{"compound": "LiAsF6", "space_group": "R-3", "system": "(0001) plane strained biaxially by +0.8%", "method": "DFT (r2SCAN)", "unit-cell edge length c [Å]": 12.98, "average nearest-neighbour interatomic distance [Å]": 1.776, "shortest As–neighbor distance in the first coordination shell [Å]": 1.743, "maximum first-shell As–neighbour separation r_max [Å]": 1.743, "strain perpendicular to the (0001) plane [%]": -0.416, "measured": "unstrained LiAsF6 (R-3): a = 5.016, c = 13.028 Å (powder XRD)"}
{"compound": "KLuS2", "space_group": "R-3m", "system": "at 1 GPa", "method": "DFT-PBE", "mean atomic volume [A^3/atom]": 25, "measured": "KLuS2 (R-3m) at ambient pressure: volume 24.61 Å³/atom (301 K, diffraction)"}
{"compound": "quartz-type BPO4", "space_group": "P3121", "method": "MACE-MPA-0 (machine-learned potential)", "mean atomic volume [A^3/atom]": 10, "measured": "volume 9.48 Å³/atom (diffraction)"}
{"compound": "wurtzite MgTe", "system": "(11-20) plane strained biaxially by +2%", "method": "DFT-PBEsol", "strain perpendicular to the (11-20) plane [%]": -1.998}
{"compound": "wurtzite GaN", "system": "(11-20) plane strained biaxially by +0.8%", "method": "DFT-PBEsol", "length of lattice vector a [Å]": 3.198, "unit-cell edge length c [Å]": 5.227, "theoretical density [g/cm3]": 6.046, "average nearest-neighbour interatomic distance [Å]": 1.950, "shortest N–neighbor distance in the first coordination shell [Å]": 1.950, "maximum first-shell N–neighbour separation r_max [Å]": 1.963, "measured": "unstrained GaN (wurtzite, P63mc): a = 3.189, c = 5.186 Å (quoted experimental value), density 6.1 g/cm³ (300 K)"}
{"compound": "GaIn3N4", "space_group": "Pm", "system": "+1.6% [010] uniaxial strain", "method": "DFT-PBEsol", "mean atomic volume [A^3/atom]": 14}
{"compound": "ZnMgO2", "space_group": "R-3m", "system": "-0.75% [0001] uniaxial strain", "method": "rigid-ion Morse (force field)", "strain-induced change in total energy [meV/atom]": 0.460, "axial stress under uniaxial loading (tensile positive) [GPa]": -2.106}
{"compound": "Ni9Nb2Ta", "space_group": "P63mc", "method": "DFT-PBE", "E_f [eV atom⁻¹]": -0.2}